Calculated properties

- Si<sub>x</sub>Ti<sub>1−x</sub>C (x = 0.969) in #216, random solid solution: r²SCAN average volume per atom 10.4 Å3/atom
- Ge0.75Ag0.25S in Pnma, random alloy: r²SCAN+rVV10 (remark: The cell didn't keep the structure that is given, since its atoms moved up to 1.5 Å from their sites and it was strained by 4%, so its values are those of a distorted form) average volume per atom 21.7 Å3/atom
- LaV0.375Sc0.625O3 in Pnma, random alloy: r²SCAN+U average volume per atom 12.9 Å3/atom
- V0.5Mn0.5O2 in Pnma, random alloy: r²SCAN+U average volume per atom 10.4 Å3/atom
- GdBiSn<sub>2</sub>O<sub>7</sub> in #227, random solid solution: r²SCAN (remark: The cell didn't keep the structure that is given, since the atoms of one kind of site moved 0.21 Å together, so its values are those of a distorted form) average volume per atom 13.5 Å3/atom
- Ca<sub>3</sub>V<sub>2</sub>O<sub>8</sub> in #12: r²SCAN average volume per atom 12.9 Å3/atom
- Nb<sub>x</sub>Ta<sub>1−x</sub>C (x = 0.5) in #225, random solid solution: r²SCAN average volume per atom 11.2 Å3/atom
- Ta0.5Zr0.5Ir3 in Pm-3m, random alloy: r²SCAN average volume per atom 15.1 Å3/atom
- MgNi<sub>2</sub>O<sub>4</sub> in #88: r²SCAN average volume per atom 9.9 Å3/atom
- CrO(PO<sub>4</sub>) in #85: r²SCAN+U+rVV10 average volume per atom 10.9 Å3/atom
- AgIn(Se<sub>1−x</sub>S<sub>x</sub>)<sub>2</sub> (x = 0.104) in #122, random solid solution: r²SCAN+rVV10 average volume per atom 27.2 Å3/atom
- Zr4GeN2 in Cmcm: r²SCAN average volume per atom 15.6 Å3/atom
- zinc-blende MgTe: r²SCAN+rVV10 average volume per atom 33.4 Å3/atom; vs observed: MgTe (P63mc): volume 33.00 Å³/atom (diffraction)
- PbMg<sub>3</sub>Br<sub>8</sub> in #166: r²SCAN+rVV10 average volume per atom 29.1 Å3/atom
- Cd<sub>x</sub>Zn<sub>1−x</sub>S (x = 0.75) in #186, random solid solution: r²SCAN+rVV10 average volume per atom 23.5 Å3/atom
- RuSi<sub>1−x</sub>Sc<sub>x</sub> (x = 0.267) in #221, random solid solution: r²SCAN average volume per atom 13.2 Å3/atom
- CrPSe<sub>3</sub> in #11: r²SCAN+rVV10 average volume per atom 22.4 Å3/atom
- Gd0.25Er0.75PdSi in Pmmn, random alloy: r²SCAN average volume per atom 18.4 Å3/atom
- InP<sub>1−x</sub>N<sub>x</sub> (x = 0.033) in #186, random solid solution: r²SCAN+rVV10 average volume per atom 25.1 Å3/atom
- Co2Mn0.5Zr0.5Sn in Fm-3m, random alloy: r²SCAN average volume per atom 14.3 Å3/atom
- VCrO<sub>3</sub> in #167, random solid solution: r²SCAN+U average volume per atom 9.9 Å3/atom
- Cu<sub>3</sub>VO<sub>4</sub> in #121: r²SCAN average volume per atom 11.5 Å3/atom
- CaSb<sub>2</sub>F<sub>12</sub> in #5: r²SCAN+rVV10 average volume per atom 14.0 Å3/atom
- Sc<sub>x</sub>Mg<sub>1−x</sub>Se (x = 0.5) in #225, random solid solution: r²SCAN average volume per atom 20.5 Å3/atom
- IrCl6F2 in P2_1/c: r²SCAN+rVV10 average volume per atom 21.6 Å3/atom
- In3Te3Se in R-3m, random alloy: r²SCAN+rVV10 average volume per atom 29.7 Å3/atom
- InP<sub>1−x</sub>Sb<sub>x</sub> (x = 0.889) in #216, random solid solution: r²SCAN+rVV10 average volume per atom 33.5 Å3/atom
- Nb2.429Hf2.571Te4 in I4/m, random alloy: r²SCAN average volume per atom 23.1 Å3/atom
- Sn3Se4 in R-3m: r²SCAN+rVV10 average volume per atom 26.4 Å3/atom
- CrFeB in I4/mcm, random alloy: r²SCAN average volume per atom 9.2 Å3/atom
- Ba<sub>3</sub>TiO<sub>5</sub> in #140: r²SCAN average volume per atom 17.6 Å3/atom
- Mn3N in Amm2: r²SCAN average volume per atom 12.0 Å3/atom